Computed values

| Crystal | Space group | Case | Method | Remark | Result | measured |
|---|---|---|---|---|---|---|
| hexagonal BiNiLa | No. 194 | - | r2SCAN | - | elastic tensor component C33 92.29 GPa; elastic tensor component C44 38.69 GPa; Poisson's ratio νH in the Hill approximation 0.366; polycrystalline P-wave velocity 3.474 km/s; isotropic aggregate VS 1.597 km/s; Debye temperature from elastic constants 183.2 K | - |
| rhombohedral ZnCaSbH | No. 166 | - | PBEsol | - | electron effective mass m* 0.53 mₑ | - |
| PbSb2S4 | R-3m | - | r²SCAN+rVV10+SOC | - | E_f -0.38 eV atom⁻¹ | - |
| CdGaSbS | R3m | - | HSE06 | - | volume per atom 27.3 Å³/atom | - |
| tetragonal Ni2ScBaSi2 | No. 99 | - | PBEsol | - | density of states N(E) averaged over approximately EF ± 0.2 eV 0.762 states/eV per atom; Voigt–Reuss–Hill shear modulus 27.94 GPa; polycrystalline Young's modulus (Hill) 70.73 GPa; elastic tensor component C11 127.0 GPa; elastic tensor component C12 20.54 GPa; elastic tensor component C13 37.82 GPa | - |
| SrCoF6 | R-3m | +2.25% uniaxial strain along [1-100], other dimensions held | PBEsol | - | magnetization M 0.12 μB/atom | - |
| tetragonal In2Ni3Ti | No. 123 | - | PBEsol | - | bulk modulus K 146 GPa | - |
| trigonal Al6PdY2 | No. 164 | - | rSCAN | - | density of states N(E) averaged over approximately EF ± 0.2 eV 0.441 states/eV per atom | - |
| trigonal In2Zr3Lu | No. 164 | - | PBEsol | without LO-TO splitting | top zone-centre optical mode 195 cm^-1 | - |
| tetragonal CuIrZn4 | No. 139 | - | BEEF-vdW | without LO-TO splitting | top zone-centre optical mode 255 cm^-1 | - |
| rhombohedral Be2Cd3SSe4 | No. 160 | - | SevenNet-l3i5 (machine-learned potential) | - | volume per atom 24.0 Å³/atom | - |
| orthorhombic VW3CN | No. 44 | under biaxial strain of -3% in the (010) plane | HSE06 | - | computed electronic band gap 0.00 eV | - |
| BaZnTe2O7 | Ama2 | -1% biaxial strain in the (001) plane | DD-r²SCANH | - | computed electronic band gap 4.79 eV | - |
| Hf2ZrRh | P4/mmm | - | rSCAN | - | volume per atom 19.6 Å³/atom | - |
| B2 AlNi | - | -2% [110] uniaxial strain | revTPSS | - | computed electronic band gap 0.00 eV | unstrained AlNi (CsCl structure, Pm-3m): band gap = 0 eV (metallic, no gap) |
| cubic AlN | No. 216 | +4.5% [001] uniaxial strain | r2SCAN | - | volume per atom 10.6 Å³/atom | unstrained AlN (P63mc): volume = 10.43 Å³/atom (diffraction) |